Simulation summary

compound, symmetry, experiment, theory, r2SCAN gap without SOC [eV]
AgRb5As2, No. 194, -, r2SCAN, 0.46
RbInPo2, I4/mcm, -, r2SCAN, 1.02
NbBaK5P4, No. 9, -, r2SCAN, 1.46
SrGeS2, No. 26, -, r2SCAN, 1.08
AgBiSe2, Fdd2, AgBiSe2 (P-3m1): band gap 0.6 eV (at an unstated temperature), r2SCAN, 0.52
PtPTe, No. 60, -, r2SCAN, 1.20
AlCdSbTe, No. 160, -, r2SCAN, 1.53
Tl2InBr3, R-3c, -, r2SCAN, 1.51
CoNa2H5, No. 123, -, r2SCAN, 1.02
CsBa2Al2F11, I4/mmm, -, r2SCAN, 8.16
Li2Cs2GeS4, No. 2, -, r2SCAN, 3.00
Hg3OCl4, No. 198, -, r2SCAN, 1.93
HgZn3Te4, Pmn21, -, r2SCAN, 1.21
Li2Na3SbO5, No. 12, -, r2SCAN, 2.95
NbLiRb2S4, No. 70, -, r2SCAN, 2.52
AgCuCdSiTe4, I-4, -, r2SCAN, 0.67
C12H12CdN10O2, P21/c, -, r2SCAN, 3.59
Nb2AgPS10, No. 15, -, r2SCAN, 1.56
Ba3SbP, P21/c, -, r2SCAN, 0.96
PaNaF6, No. 225, -, r2SCAN, 5.07
C10H9CuN2O8, No. 2, -, r2SCAN, 0.98
MgCaSbI, No. 166, -, r2SCAN, 1.86
BaCaAsH, P63mc, -, r2SCAN, 1.99
ZnNaCl3, No. 15, -, r2SCAN, 4.96